At the GGA-PBEsol level, CrVBi2 in P-3m1, no. 164 (+1.6% (0001) biaxial strain) shows a DOS within ~0.2 eV of EF of 1.020 states/eV per atom, a degree of spin polarisation around EF of 60.57 %, a largest atomic spin magnetic moment of 2.973 μ_B, a strain energy per atom of 3.442 meV/atom and a mean in-plane stress σ∥ (positive = tensile) of 1.519 GPa.
According to GGA-PBE, ScNbO4 in Cmmm, no. 65 (+1.5% [100] uniaxial strain, lateral dimensions fixed) (remark: without LO-TO splitting) has a highest optical phonon frequency at Γ of 751 1/cm.
At the PET-OMat-S (machine-learned potential) level, NiV2S4 in C2/m, no. 12 (under +2.25% shear between [100] and [010]) shows a strain energy per atom of 0.960 meV/atom and a shear stress σs of 0.914 GPa.
According to MACE-MPA-0 (machine-learned potential), Hg3S2Se in P-3m1, no. 164 has a volume of 22.8 Å³ per atom.
According to GGA-PBEsol, IrNi3GeSi3 in Pm, no. 6 has an average Ir-site bond length (10 nearest neighbors) of 2.559 Å.
According to GGA-PBEsol, ScAlBN3 in P3m1, no. 156 has a lowest zone-center optical phonon frequency (negative if imaginary) of -37.12 1/cm, an ε∞ (isotropic average) of 6.156, an isotropically averaged refractive index n(λ → ∞) of 2.481 and an optical birefringence (extraordinary minus ordinary) of -0.110.
At the GGA-PBE level, GaAlAs2 in P3m1, no. 156 shows an isotropic shear modulus μ (Hill approximation) of 39.34 GPa, a Hill-averaged Young's modulus of 97.83 GPa, a single-crystal elastic constant C11 of 121.4 GPa, a single-crystal elastic constant C12 of 40.55 GPa and a single-crystal elastic constant C13 of 27.45 GPa.
At the LDA level, SiSn in P6_3mc, no. 186 (remark: doubtful: the gap is so narrow that the bands may be crossed or inverted) shows a calculated electronic band gap of 0.06 eV.
At the GGA-PBEsol level, ZrSiO4 in P63mc (+1% biaxial strain in the (0001) plane) shows a strain energy per atom of 1.749 meV/atom and a mean in-plane stress σ∥ (positive = tensile) of 1.218 GPa.
According to GGA-PBEsol, MnAl2B6 in C2/m, no. 12 has a magnetic moment per atom of 0.20 μ_B/atom.
According to GGA-PBEsol, CrFeB8 in P2/m, no. 10 (+2.4% (001) biaxial strain) has a lattice parameter along the a axis of 4.692 Å, a b of 2.993 Å, a lattice constant c of 5.324 Å, a density ρ of 4.315 g/cm3, an average nearest-neighbor distance ⟨dNN⟩ of 1.776 Å and a shortest B–X distance (X in the first shell) of 1.702 Å.
According to SevenNet-0+D3(BJ) (machine-learned potential), SrSc2ZrO6 in P4/mmm, no. 123 has a formation energy of -2.99 eV per atom.
At the GGA-PBEsol level, NaLiH2 in P4/mmm, no. 123 shows a volume of 11.1 Å³ per atom.
According to PET-MAD-S 1.6 (machine-learned potential), Pt2CuAl in P4/mmm, no. 123 (-1% (100) biaxial strain) has a volume of 13.7 Å³ per atom.
At the GGA-PBE level, ScGa3O6 in R3, no. 146 (+2.25% [11-20] uniaxial strain, lateral dimensions fixed) shows a calculated electronic band gap of 2.86 eV.
At the GFN1-xTB (tight binding) level, In5As4Sb in I-4m2, no. 119 (under +2.25% shear between [100] and [001]) shows a strain energy per atom of -6.080 meV/atom and a shear stress σs of 0.233 GPa.
At the GGA-PBEsol level, LaYAl2O6 in I-42m, no. 121 shows a volume of 10.4 Å³ per atom.
At the GGA-PBEsol level, ZrCo7Si8 in Pmmm shows a magnetic moment per atom of 0.07 μ_B/atom.
At the GLLB-SC level, Pb6SeTe5 in P2/m (+4.5% shear strain between [100] and [001]) shows a hole eff. mass (directional harmonic avg.) of 0.118 m_0.
According to GGA-PBE, Ge2Sn3O10 in Cmmm, no. 65 (remark: without LO-TO splitting) has a highest optical phonon frequency at Γ of 743 1/cm.
According to PET-OMat-S (machine-learned potential), K2AgCoF6 in Fm-3m has a lowest zone-center optical phonon frequency (negative if imaginary) of -59.34 1/cm.
At the GGA-PBE level, NiCrSb in F-43m, no. 216 shows a DOS within ~0.2 eV of EF of 0.638 states/eV per atom, a mean carrier speed at the Fermi energy of 3.468 10⁵ m/s, a degree of spin polarisation around EF of 90.96 % and a largest atomic spin magnetic moment of 2.938 μ_B.
According to GGA-PBE, K4SnS4 in P-43m (+1.5% biaxial strain in the (001) plane) has a calculated electronic band gap of 1.77 eV.
According to WC, a 2D sheet of ZrPtS2Se2 (remark: doubtful) has an E_vac − E_CBM of 5.27 eV.
According to GGA-PBE, BaPbGe2O6 in P4/mmm (on the lattice of BaPbSn2O6) has an average nearest-neighbor distance ⟨dNN⟩ of 2.234 Å and an average Ge-site bond length (6 nearest neighbors) of 2.079 Å.
At the GGA-PBEsol level, WMoO6 in I4/mmm, no. 139 (+0.75% (100) biaxial strain) shows a volume of 13.8 Å³ per atom.
At the GGA-PBEsol level, SnSi3C2Ge2 in Pmm2 (+1.6% biaxial strain in the (001) plane) (remark: doubtful) shows a strain energy per atom of 3.367 meV/atom.
According to CHGNet 0.3.0 (machine-learned potential), MnCoFe6 in Pmm2 (at 12 GPa) has a volume of 9.9 Å³ per atom.
At the MACE-MPA-0 (machine-learned potential) level, FeB-type TiSi (-1% axial strain in the [100] direction) shows a strain energy per atom of 0.613 meV/atom and a uniaxial stress σ (positive in tension) of -1.370 GPa.
In the lab, unstrained ZnS (wurtzite, P63mc) shows a density of 4.1 g/cm³ (300 K). At the r²SCAN level, ZnS in P3m1, no. 156 (-1.2% (0001) biaxial strain) shows a lattice parameter along the a axis of 3.763 Å, a lattice constant c of 25.08 Å, a density ρ of 4.208 g/cm3, an average nearest-neighbor distance ⟨dNN⟩ of 2.318 Å, a shortest S–X distance (X in the first shell) of 2.318 Å and a longest S bond length in the first coordination shell of 2.329 Å.
Experiment gives SiO2 (P3121) a volume of 12.58 Å³/atom (diffraction). At the PBE+D3(BJ) level, low quartz (SiO2) shows a volume of 12.1 Å³ per atom.
According to GGA-PBE, Ga5AlP3As3 in Pm (+3.6% biaxial strain in the (010) plane, other dimensions held) has a strain energy per atom of 27.56 meV/atom and a mean in-plane stress σ∥ (positive = tensile) of 5.248 GPa.